Computed values

Calculations on N substituting for O (3-fold site) in Ca4Al6O13 (space group I-43m) (3.85% N) with PBE0@PBE yield a computed E_LUMO − E_HOMO of 3.969 eV, a net magnetic moment of the simulation cell (spin only) of 1 μB and a largest local magnetic moment (spin contribution) of 0.279 μB.
As measured, PtSi (Pnma) has a work function of 5.4 eV (approximate mid-value of reported values). Calculations on the (001) surface plane of orthorhombic platinum silicide (space group Pnma) (9.0 Å thick film) with DFT (PBE) yield a work function Φ of 4.81 eV.
Calculations on a sheet of AlN with rSCAN yield a conduction band minimum below the vacuum level of 2.22 eV.
With revPBE, we obtain for a sheet of BN (space group P-6m2) (4 layers) (remark: doubtful) an IP of 5.77 eV.
Calculations on the (100) surface of In3Al2As2Sb3 (space group Imm2) (6.7 Å film) with r2SCAN meta-GGA (remark: doubtful: it includes the strain energy of another functional's geometry) yield an E_surf of 0.59 J/m^2.
Calculations on the (11-20) surface plane of TlAuP2 (space group R3m) (8.1 Å thick film) with PBE+D3 yield an electronic density of states near the Fermi level (within about 0.2 eV) of 0.542 states/eV per atom.
Calculations on TiIrO4 (space group Cmmm) with RPBE yield an electronic density of states near the Fermi level (within about 0.2 eV) of 0.378 states/eV per atom.
Experimentally, AlCl3 (C2/m) has a formation enthalpy of -704.3 kJ/mol (298.15 K, evaluated thermochemical table). Calculations on aluminium chloride (space group C2/m) with PBE+D3 (remark: doubtful: it includes the strain energy of another functional's geometry) yield a ΔHf of -1.63 eV/atom.
Calculations on the (100) surface of InAl2SbAs2 (space group Imm2) (6.3 Å film) with r2SCAN meta-GGA yield a conduction band minimum below the vacuum level of 4.78 eV.
With TPSS, we obtain for PdPt3Se4S4 (space group P-1) (remark: doubtful: it includes the strain energy of another functional's geometry) a mixing energy relative to PdSeS and PtSeS in the P21/c structure of -1.830 meV per atom.
Calculations on a neutral V vacancy in VTaC2 (space group R-3m) (28-atom cell, from the pure elements) with rVV10 (remark: doubtful: it includes the strain energy of another functional's geometry) yield a formation energy E_f of 3.91 eV.
Calculations on the (010) surface plane of ordered LiGa0.5Al0.5O2 (space group C2/m) (4.3 Å thick film) with DFT-LDA (remark: doubtful: it includes the strain energy of another functional's geometry) yield an E_surf of 2.34 J/m^2.